Calculated properties

| Formula | Space group | Case | Theory | Result | lab value |
|---|---|---|---|---|---|
| MgVO3 | #63 | ε_[001] = -1%, uniaxial | r2SCAN+SOC | highest spin moment of any atom 1.018 Bohr magnetons; largest single-atom μ_orb (magnitude) 0.010 Bohr magnetons | - |
| post-perovskite CaSnO3 | - | ε_[100] = +2%, uniaxial | DFT (PBEsol) | V/N 12.3 Å³ per atom | unstrained CaSnO3 (Pm-3m): volume 10.97 Å³/atom (diffraction) |